{"compound": "TiTaPtAl3", "space_group": "Amm2", "method": "r²SCAN", "computed band gap [eV]": 0.00}
{"compound": "Heusler HfNi2Al", "space_group": "Fm-3m", "system": "(110) surface, 8.5 Å film", "measured": "bulk HfNi2Al (Fm-3m): band gap 0 eV (a metal, no gap)", "method": "HSE", "computed band gap [eV]": 0.00}